DFT results

crystal & space group & functional & volume [Å³/atom] & experimental value \\
\hline
ordered Cd$_{0.6}$Zn$_{0.4}$S & Cm & Stillinger-Weber (force field) & 22.7 & - \\
MgNb$_2$Rh$_3$ & P4/mmm & GGA-PBEsol & 15.2 & - \\
Ag$_3$ZnAl$_6$ & P$\bar{3}$m1 & GGA-PBEsol & 16.1 & - \\
AgZnGaTe3 & P1 & GGA-PBEsol & 29.2 & - \\
NbSnS2Se2 & C2/m & rev-vdW-DF2 & 23.5 & - \\
ordered Cs$_{1.5}$K$_{0.5}$LiSb & Pm & r²SCAN & 41.9 & - \\
nordenskiöldine (CaB$_2$SnO$_6$) & - & HISS & 10.9 & volume 10.96 Å³/atom (diffraction) \\
Li$_2$YLuS$_4$ & I$\bar{4}$m2 & PET-OMAD-S (machine-learned potential) & 19.3 & - \\
HgZn2S2Se & R3m & r2SCAN+D3(BJ) & 22.2 & - \\
Ca2MgWO6 & P21/c & HSE & 11.6 & volume 11.60 Å³/atom (293 K, diffraction) \\
NbWMo3 & I4mm & PET-OMat-S (machine-learned potential) & 16.3 & - \\
SnHg3Mg4S6Te2 & I4mm & r²SCAN & 23.5 & - \\
TiCu$_7$Au$_2$ & C2/m & MACE-MPA-0 (machine-learned potential) & 13.7 & - \\
Sb$_2$TeSeBr$_2$ & Pm & SCAN+rVV10 & 31.6 & - \\
Pd4AuIn & C2/m & PET-MAD-S 1.6 (machine-learned potential) & 16.1 & - \\
MgCuO2 & P4/mmm & GGA-PBEsol & 9.2 & - \\
NbMo$_2$Se$_6$ & Cm & r2SCAN+D3(BJ)-ATM & 21.0 & - \\
FeCo$_4$Pt$_5$ & Pmmm & EAM (force field) & 12.9 & - \\
ordered Mg$_{0.2}$Cd$_{0.6}$Zn$_{0.2}$S$_{0.6}$Se$_{0.4}$ & Cm & r²SCAN & 24.9 & - \\
Li$_2$BaAs$_2$ & I4/mmm & r²SCAN & 22.3 & - \\
Sr2TiRuO6 & Fm-3m & SevenNet-0 (machine-learned potential) & 12.4 & - \\
Eu$_2$PBr & R$\bar{3}$m & GGA-PBEsol & 26.5 & volume 30.39 Å³/atom (diffraction) \\
YLu$_3$Ni$_{16}$Cd$_4$ & P$\bar{4}$3m & GGA-PBEsol & 13.6 & - \\
AlZn$_2$SbO$_6$ & R3 & GGA-PBEsol & 10.1 & - \\